| crystal | symmetry | system | theory | remark | result | experiment |
|---|---|---|---|---|---|---|
| B19 MoIr | - | -1% uniaxial strain along [010] | DFT (PBEsol) | - | mean atomic volume 14.5 Å^3/atom | unstrained MoIr (Pmma): volume 14.64 Å³/atom (diffraction) |
| ordered NiSi0.25Ge0.75 | Pmn21 | - | DFT (PBEsol) | doubtful: it includes the strain energy of another functional's geometry | formation energy per atom -0.42 eV atom⁻¹ | - |